Sc2SeTe2 in R-3m, sheet, 1 layer
functional: DFT-LDA
remark: doubtful: it includes the strain energy of another functional's geometry
formation energy: -1.31 eV/atom

β-K2CO3 in C2/c, B substituting for C, 25% B
functional: LAK
theoretical widest gap near the Fermi level: 3.850 eV
theoretical gap between filled and empty levels: 0.225 eV

stishovite (SiO2) in P42/mnm, neutral Li interstitial, 24-atom cell
functional: mBJ
theoretical widest gap near the Fermi level: 6.831 eV
theoretical gap between filled and empty levels: 0.000 eV
observed: undoped SiO2 (P42/mnm): optical gap 8.75 eV (single crystal, 290 K, optical absorption threshold)

C2 Si2 Sn1 in Cm, No. 8
functional: DFT-LDA
theoretical band gap: 0.00 eV

HgZnSeTe in P3m1
functional: PET-OMAD-S (machine-learned potential)
elastic constant C44: 14.61 GPa
Poisson's ratio (Hill average): 0.350
longitudinal speed of sound in a polycrystal: 3.141 km/s
transverse speed of sound in a polycrystal: 1.507 km/s
elastic Debye temperature: 165.5 K

ordered ThNBr0.5Cl0.5 in P21/m, No. 11, Te substituting for Br, 1 in 4
functional: r2SCAN meta-GGA
lattice constant a: 7.543 Å
lattice constant b: 4.096 Å
lattice constant c: 8.189 Å
mean distance from the doped site to its 18 nearest neighbours: 3.637 Å
change in volume per atom: 2.462 %

(100) Ce1 O1 P1 Ru1 surface in P4/nmm, No. 129, 6.0 Å film
functional: DFT (PBEsol)
net magnetic moment: 0.11 μB/atom

CdI2-type HfSe2
functional: HSE06@PBE
theoretical smallest direct gap: 2.407 eV
observed: smallest direct gap 2.02 eV (1T, reflectivity)

InGaMgO4 in R3m, (11-20) surface, 6.8 Å film
functional: DFT-LDA
ionization energy: 6.31 eV

W4S7Te in P3m1, Cl substituting for S (site 2 of 7), 1 in 21
functional: DFT (PBE)
theoretical gap between filled and empty levels: 0.000 eV

(11-20) Al1 Ga1 In1 N3 surface in P3m1, No. 156, 9.8 Å film
functional: DFT (PBEsol)
mean distance to the nearest neighbour: 1.914 Å
distance between the film's outermost nuclei: 8.750 Å
shortest distance between two atoms: 1.809 Å

YNi2Ge2 in I4/mmm, neutral H interstitial, 25-atom cell
functional: r2SCAN meta-GGA
density of states within about 0.4 eV of the Fermi level: 0.556 states/eV per atom

(010) ordered GeS0.2Se0.2Te0.6 surface in Cm, No. 8, 6.2 Å film
functional: DFT-LDA
electron affinity: 4.42 eV

C14 CaMg2, neutral Mg vacancy (12-fold site), 36-atom cell
functional: r2SCAN meta-GGA
density of states within about 0.4 eV of the Fermi level: 0.609 states/eV per atom

(010) Si5 Sn1 surface in Imm2, No. 44, 11.9 Å film, hydrogen-capped
functional: HSE06@PBE
electron affinity: 3.37 eV

hcp Au in P63/mmc, (0001) surface, 12.2 Å film
functional: r2SCAN meta-GGA
remark: doubtful: it includes the strain energy of another functional's geometry
surface energy: 0.83 J/m2
observed: Au (Fm-3m): mean surface energy 1.41 J/m² (near melting point)